DFT results

rev-vdW-DF2 predicts that H2TeO4 (metatelluric acid) (P2_12_12_1) has a mean atomic volume of 11.3 Å³/atom.

PBE+D3 predicts that Cd1 Cu1 (P4mm) has a mean atomic volume of 15.8 Å³/atom.

MACE-MPA-0 (machine-learned potential) predicts that Na3SbO4 (I-43m) has a mean atomic volume of 14.7 Å³/atom. Experiment gives Na3SbO4 (P2/c) a volume of 12.21 Å³/atom (diffraction).

GGA-PBE gives ordered Sn0.1Ge0.7Si0.2 (R3m) ((0001) biaxial strain, ε = +1%) a mean atomic volume of 24.6 Å³/atom.

GGA-PBE gives Li2 Ti1 (P6_3/mmc) a mean atomic volume of 17.1 Å³/atom.

MACE-MPA-0 (machine-learned potential) gives corundum V2O3 (R-3c) (-1.2% uniaxial strain along [0001]) (remark: doubtful: it relaxed to a cell whose proportions differ from the given one's by over 8%) a mean atomic volume of 10.6 Å³/atom. Measurements on unstrained V2O3 (R-3c) find a volume of 9.91 Å³/atom (diffraction).

PET-OMAD-S (machine-learned potential) gives Si3 Ti3 V2 (P6_3/mcm) ((10-10) biaxial strain, ε = -3%) a mean atomic volume of 13.5 Å³/atom.

LDA predicts that TlCl (Fm-3m) has a mean atomic volume of 30.2 Å³/atom. When TlCl (Pm-3m) is measured, the volume is 29.68 Å³/atom (diffraction).

r²SCAN gives AuIn (P-3m1) a mean atomic volume of 23.6 Å³/atom.

GGA-PBE gives Co1 Li1 Sn4 (I4/mcm) a mean atomic volume of 20.6 Å³/atom.

SevenNet-l3i5 (machine-learned potential) gives ordered LiTa0.5Nb0.5S3 (R3) a mean atomic volume of 19.5 Å³/atom.

PET-MAD-S 1.6+D3(BJ) (machine-learned potential) predicts that ordered Ge0.5Si0.5O2 (I-4m2) has a mean atomic volume of 9.4 Å³/atom.

PET-OMat-S (machine-learned potential) predicts that Co5 Pd1 (P-6m2) ((11-20) biaxial strain, ε = +1.2%) has a mean atomic volume of 11.9 Å³/atom.

optB88-vdW gives Ca1 Ge1 H2 O4 (I-42d) (6 GPa) a mean atomic volume of 9.9 Å³/atom.

EAM (force field) gives Ag1 Co1 Ni1 (P3m1) (uniaxial strain ε = -0.75% along [0001]) a mean atomic volume of 13.4 Å³/atom.

PET-OMat-S (machine-learned potential) gives Hf4 N6 Nb1 Zr1 (P3m1) ((0001) biaxial strain, ε = +3%) a mean atomic volume of 12.0 Å³/atom.